Simulation summary

## cubic GaCu₃ (Pm3̄m, No. 221)
r²SCAN results
volume: 12 Å^3/atom

## Cr6O (P-31m)
HSE06 results
volume: 11 Å^3/atom

## rhombohedral InGeTe₂ (R3̄m, No. 166), (0001) biaxial strain, ε = +1.5%
PET-OMAD-S (machine-learned potential) results
volume: 28 Å^3/atom

## monoclinic ScGa₂AlSb₄ (C2/m, No. 12)
vdW-DF-C09 results
volume: 24 Å^3/atom

## Pd9Mg2Cd (P-3m1)
GGA-PBEsol results
volume: 15 Å^3/atom

## 3C-SiC (F-43m), +3% biaxial strain in the (111) plane
WC results
volume: 11 Å^3/atom
expt.: unstrained SiC (F-43m): volume = 10.35 Å³/atom (diffraction)

## orthorhombic W₂RuPt (Cmmm, No. 65)
HISS results
volume: 15 Å^3/atom

## low cristobalite (silica), +2% [001] uniaxial strain
BKS (force field) results
volume: 13 Å^3/atom
expt.: unstrained SiO2 (P41212): volume = 14.40 Å³/atom (338 K, diffraction)